Cr1 P4 V3 in #6, (001)-plane biaxial strain: -1% by PBEsol -> volume 12.5 Å^3/atom
Au2 In2 Sr1 in #129 by MACE-MPA-0 (machine-learned potential) -> volume 26.1 Å^3/atom [lab value: Au2 In2 Sr1 (Pnma): volume 24.10 Å³/atom (273 K, diffraction)]
Cd1 Cr2 O8 Sr1 in #119 by HSE06 -> volume 14.3 Å^3/atom
Cd5 S1 Te5 Zn1 in #25 by PET-OMat-S (machine-learned potential) -> volume 33.3 Å^3/atom
Pt4SiGe3 in Pm by PBEsol -> volume 15.9 Å^3/atom
calcium ferrite-type CaAl2O4 in Pnma, at 12 GPa by rigid-ion Morse (force field) -> volume 8.9 Å^3/atom [lab value: CaAl2O4 (P21/c) at ambient pressure: volume 12.73 Å³/atom (diffraction)]
F3 In2 P3 Sc2 in #5, ε_[010] = +3%, uniaxial by r²SCAN -> volume 20.4 Å^3/atom
Al8 As4 P1 Sb3 in #160 by r²SCAN -> volume 24.9 Å^3/atom
Ti3TaAl2C2 in P3m1, +0.75% biaxial strain in the (10-10) plane by PET-OMAD-S (machine-learned potential) -> volume 13.9 Å^3/atom
Ba2 Mo1 O6 V1 in #225, external pressure of 10 GPa by PBEsol -> volume 11.8 Å^3/atom
Ge4 Hf1 Ta6 Zr1 in #38 by PET-OMat-S (machine-learned potential) -> volume 17.9 Å^3/atom
Al1 Co3 Mn2 in #65, ε_[001] = +0.5%, uniaxial by PBEsol -> volume 11.1 Å^3/atom